DFT results

[DFT (PBEsol)] SiO2 (silica) [#15], -4.5% uniaxial strain along [010]: volume = 14 Å3/atom; vs observed: unstrained SiO2 (C2/c): volume = 17.22 Å³/atom (diffraction)
[DFT (PBE)] Hg3AsBi [#67]: volume = 29 Å3/atom